{"compound": "Dy3GaO6", "space_group": "Cmc21", "method": "r2SCAN meta-GGA", "lattice contribution to the thermal conductivity at 300 K, maximized over direction (Boltzmann equation, r2SCAN functional) [W m⁻¹ K⁻¹]": 7.28}
{"compound": "wurtzite GaP", "space_group": "P63mc", "measured": "GaP (F-43m): volume = 20.24 Å³/atom (diffraction)", "method": "r2SCAN meta-GGA", "volume [Å³ per atom]": 20.3}
{"compound": "tetragonal LiTiGa6", "space_group": "P4/mmm", "system": "(100)-oriented surface", "method": "r2SCAN meta-GGA", "vacuum work function [eV]": 4.09}
{"compound": "PaSc3Ru3", "space_group": "R-3", "method": "r2SCAN meta-GGA", "B0 [GPa]": 129}
{"compound": "triclinic Na4Ni5O10", "space_group": "P-1", "method": "Meep, on r2SCAN+U with the gap of HSE06", "ER of the wire-grid polarizer (WGP) at 193 nm [dB]": 13.4, "transmission of the wire grid at 193 nm [%]": 25}
{"compound": "cubic NaGdCu6O8", "space_group": "Pm-3", "method": "r2SCAN+U", "theoretical band gap [eV]": 0.86}
{"compound": "ilmenite-type CuVO3", "space_group": "R-3", "system": "wavelength: 1000, thickness: 2500, diameter: 30, bias: 5, gap: HSE06, bands: semilocal", "method": "a photodiode's simulation (drift-diffusion, with HSE06's gap and AMSET on r2SCAN+U's bands)", "remark": "for evenly absorbed light, since the calculation absorbs none", "photodetector bandwidth [GHz]": 0.21, "photodiode saturation current density [A/cm²]": 105.7}
{"compound": "ThPd4", "space_group": "Imma", "method": "r2SCAN, with independent particles", "extinction coefficient κ of the film at a wavelength of 365 nm": 2.64, "film RI at 365 nm": 2.99}
{"compound": "orthorhombic SrIn2Se4", "space_group": "Fddd", "method": "r2SCAN+rVV10", "theoretical density [g/cm^3]": 5.16, "decomposition energy ΔEd (compound minus competing phases) [meV atom⁻¹]": -42, "energy of cohesion [eV/atom]": 3.78}
{"compound": "orthorhombic Cu2NiO3", "space_group": "Pmmn", "method": "Boltzmann equation in r2SCAN+U", "remark": "without scattering by spins", "r2SCAN+U anisotropy ratio (max/min) of the lattice thermal conductivity at 300 K": 1.63, "lattice thermal conductivity along the least conductive direction at 300 K (r2SCAN+U) [W m⁻¹ K⁻¹]": 15.59, "average lattice thermal conductivity at 300 K from the Boltzmann transport equation with r2SCAN+U [W m⁻¹ K⁻¹]": 20.36}
{"compound": "orthorhombic LiIn3P2S2", "space_group": "Fmm2", "method": "r2SCAN meta-GGA", "E_form [eV/atom]": -0.67}
{"compound": "ThNi2P2", "space_group": "Pnma", "method": "r2SCAN meta-GGA", "E_form [eV/atom]": -1.12}
{"compound": "Sr5Al5Sn", "space_group": "P-6m2", "method": "r2SCAN meta-GGA", "theoretical density [g/cm^3]": 3.62, "decomposition energy ΔEd (compound minus competing phases) [meV atom⁻¹]": 1, "energy of cohesion [eV/atom]": 3.16, "electronic DOS g(EF) [per eV per atom]": 0.35}
{"compound": "monoclinic V2O3(SeO4)2", "space_group": "C2/c", "method": "r2SCAN+rVV10", "shear modulus [GPa]": 32, "elastic modulus (E) [GPa]": 78}
{"compound": "orthorhombic Mg2AsN3", "space_group": "Cmc2_1", "method": "rev-vdW-DF2", "theoretical density [g/cm^3]": 3.77, "decomposition energy ΔEd (compound minus competing phases) [meV atom⁻¹]": -101}
{"compound": "ZnV4(PO4)6", "space_group": "P-1", "method": "Boltzmann equation in r2SCAN+U", "coherence fraction κC/κL at 300 K (r2SCAN+U, BTE) [%]": 20.72, "mean fractional linewidth ⟨Γ/ω⟩ at T = 300 K from the r2SCAN+U phonon Boltzmann equation [%]": 2.38}
{"compound": "monoclinic Li3Ni4CoO8", "space_group": "C2/m", "method": "r2SCAN meta-GGA", "E_form [eV/atom]": -1.50}
{"compound": "rhombohedral Ag6BiF12", "space_group": "R-3", "system": "(14-50)-oriented surface", "method": "r2SCAN meta-GGA", "vacuum work function [eV]": 6.47}
{"compound": "BaZn2Sb2", "space_group": "Pnma", "system": "(101) surface", "method": "PET-MAD, on structures that it relaxed and DFT didn't", "remark": "on (101), O next to Ba, H to Ba and Sb", "H2O dissociation barrier from the adsorbed state, with energies and relaxed structures from a machine-learned interatomic potential [eV]": 0.76, "transition-state energy ETS for dissociative adsorption of H2O (ML force field for both relaxation and energies) [eV]": -0.35, "machine-learned force field (MLFF) energy of side-by-side H2O dissociation products at MLFF-optimized geometries [eV]": -0.50}
{"compound": "SrIn2", "space_group": "P63/mmc", "method": "r2SCAN, with independent particles", "extinction coefficient κ of the film at a wavelength of 365 nm": 3.02, "film RI at 365 nm": 1.71}
{"compound": "tetragonal Hg3BeS4", "space_group": "I-42m", "method": "HSE06 hybrid DFT", "theoretical band gap [eV]": 1.39}
{"compound": "AuCu3-type ScIn3", "space_group": "Pm-3m", "method": "Meep, on r2SCAN+rVV10", "ER of the wire-grid polarizer (WGP) at 248 nm [dB]": 25.0, "transmission of the wire grid at 248 nm [%]": 57}
{"compound": "monoclinic RaW3O10", "space_group": "P2_1/c", "method": "r2SCANh", "theoretical band gap [eV]": 4.15}
{"compound": "orthorhombic La4Ga6O15", "space_group": "Ima2", "method": "r2SCAN meta-GGA", "low-frequency dielectric constant": 21.1}
{"compound": "triclinic Ag2CrF8", "space_group": "P-1", "method": "r2SCAN meta-GGA", "net spin moment [Bohr magnetons per atom]": 0.18}
{"compound": "tetragonal ZrTa2N", "space_group": "P4/nmm", "method": "r2SCAN meta-GGA", "net spin moment [Bohr magnetons per atom]": 0.00}
{"compound": "Cu2ZnGeTe2S2", "space_group": "P1", "system": "temperature: 300", "method": "r2SCAN+rVV10", "lattice contribution to the thermal conductivity at 300 K, maximized over direction (Boltzmann equation, r2SCAN functional) [W m⁻¹ K⁻¹]": 7.10, "isotropic average of the lattice thermal conductivity tensor at 300 K without isotopic disorder (phonon Boltzmann equation, r2SCAN meta-GGA) [W m⁻¹ K⁻¹]": 6.87, "Γ_4ph/Γ_total of heat-carrying phonons (r2SCAN+vdW, 300 K) [%]": 12.2, "phonon mean free path at 50% cumulative lattice thermal conductivity at 300 K (BTE, r2SCAN) [nm]": 123.3, "lattice thermal conductivity κa at 300 K from r2SCAN BTE calculations [W m⁻¹ K⁻¹]": 6.73, "BTE-calculated b-direction phonon thermal conductivity κph at 300 K in r2SCAN [W m⁻¹ K⁻¹]": 6.58}
{"compound": "ZnIn2SnP4", "space_group": "I-42m", "method": "r2SCANh", "low-frequency dielectric constant": 12.0}
{"compound": "orthorhombic La2Ni2Si", "space_group": "Immm", "method": "r2SCAN+rVV10", "theoretical density [g/cm^3]": 7.16, "decomposition energy ΔEd (compound minus competing phases) [meV atom⁻¹]": 41, "energy of cohesion [eV/atom]": 5.16, "electronic DOS g(EF) [per eV per atom]": 0.52}
{"compound": "K2CeCu2S4", "space_group": "C2/m", "method": "r2SCAN meta-GGA", "theoretical density [g/cm^3]": 3.88, "decomposition energy ΔEd (compound minus competing phases) [meV atom⁻¹]": -9, "energy of cohesion [eV/atom]": 4.19}
{"compound": "β′-molybdenum trioxide", "method": "HSE06 hybrid DFT", "n-type Fermi surface complexity factor Nv*K* from HSE06": 2.3, "HSE06 conduction-band effective mass in the light-mass direction [m_e]": 0.40, "effective mass m* of electrons along the axis of largest mass from the HSE06 hybrid functional [m_e]": 9.17, "minimum same-k energy spacing from the lowest conduction band to the next near the conduction band minimum in HSE06 [eV]": 0.00, "assured HSE06 conduction-band complexity factor": 2.3, "assured electron density-of-states effective mass (HSE06) [m_e]": 1.21}
{"compound": "cubic NiSi2 (nickel disilicide)", "space_group": "Fm-3m", "method": "DFT (PBEsol)", "shear modulus [GPa]": 52, "elastic modulus (E) [GPa]": 142}